compound  space group  system  functional  computed width of the largest electronic gap close to E_F [eV]  computed HOMO-LUMO gap [eV]  experimental value
In3GaO6  R3  -  PBE  1.137  1.137  -
B3As2Sb  P3m1  Si atom occupying an As lattice site (site 1 of 2), 1 in 8  r2SCAN  0.831  0.000  -
ferroelectric TaLiO3  R3c  -  PBEsol  3.814  3.814  band gap 4.7 eV
coesite (SiO2)  C2/c  P substituting for O (site 3 of 5), 1 in 16  PBE+D3(BJ)  2.417  1.114  undoped SiO2 (amorphous): band gap 8.8 eV (photoconductivity threshold taken as the gap)
Sn2Mo  P6_222  -  HSE06+D3(BJ)-ATM  0.748  0.748  -
InGaAl2Sb4  Pmm2  -  PBEsol  0.425  0.425  -
Ge2SiN4  Imma  -  HSE06@PBE  3.446  3.446  -
SnSi5C6  P3m1  -  vdW-DF  0.962  0.962  -
Cd3SSeTe  Imm2  -  PBE  0.445  0.445  -
CuLa4LiO8  Cmmm  -  HSEsol  2.444  2.444  -
thortveitite (Sc2Si2O7)  C2/m  Sb substituting for Si, 1 in 6  LDA  1.962  0.409  -
SnSi4C5  R3m  neutral Cu in an interstitial position, 40-atom cell  mBJ  1.524  0.000  -
β-Ge3N4  P63/m  -  HSE06@PBE  3.421  3.421  -
MgTe  F-43m  neutral missing Mg atom, 32-atom cell  PBE  2.178  0.000  undoped MgTe (F-43m): band gap 3.6 eV
CaB2PtO6  R-3  Si atom occupying a B lattice site, 25% Si  PBE  1.947  0.000  -
willemite-II Si3N4  I-43d  -  LDA  3.899  3.899  Si3N4 (amorphous): band gap 5.0 eV (298 K)